Simulation summary

Calculations on Nb substituting for Ta in TiTa2B4 (Immm) (1 in 10) with SOGGA (remark: doubtful: it includes the strain energy of another functional's geometry) yield a substitution energy E_sub of 0.03 eV.

Calculations on Na2MgC2O6 (R-3) with r2SCAN meta-GGA yield a cell parameter a of 4.923 Å and a c lattice constant of 16.18 Å. When it is measured, a = 4.938, c = 16.388 Å (298 K, synchrotron powder XRD).

Calculations on Zr4N5(0 0 1) (No. 12) (20.4 Å film) with HSE06 hybrid DFT (remark: doubtful: it includes the strain energy of another functional's geometry) yield a surface energy per unit area of 1.35 J/m².

Calculations on SrSiO3 (No. 166) with PBEsol+D3 (remark: doubtful: it includes the strain energy of another functional's geometry) yield a ΔEf of -3.19 eV/atom. When SrSiO3 (C2/c) is measured, the formation enthalpy is -371.2 kcal/mol (single crystal, 298 K).

With PET-MAD-S 1.6 (machine-learned potential), we obtain for the (11-20) surface of GaB2P2Sb (P3m1) (5.4 Å film) a surface energy per unit area of 0.97 J/m².

Calculations on GaIn3Te3S (No. 1) with DFT-LDA yield a density of states within about 0.4 eV of the Fermi energy of 0.400 states/eV per atom.

Calculations on RuOsP4 (No. 10) with SevenNet-0 (machine-learned potential) yield a min. optical phonon freq. at Γ (imag. as negative) of 76.96 cm⁻¹.

Calculations on Hf9TaNb2O3 (P-3m1) with r2SCAN meta-GGA yield a ΔEf of -1.13 eV/atom.

With r2SCAN meta-GGA, we obtain for Ti3VN4 (Cmmm) a cell parameter a of 5.928 Å, a length of lattice vector b of 8.404 Å and a c lattice constant of 2.973 Å.

Calculations on a tin-for-tellurium substitution (SnTe) in stannite ZnCu2SiTe4 (No. 121) (1 in 16) with optPBE-vdW yield a calculated energy separation between the highest filled and lowest empty states of 0.000 eV.

Calculations on CaAl2Te4 (P4/nbm) with HSE06 hybrid DFT yield an atomic volume of 31.6 Å³ per atom.

Calculations on Se substituting for S (site 1 of 2) in Sc4S3 (Cmmm) (1 in 12) with DFT (PBEsol) yield a substitution energy E_sub of 0.85 eV.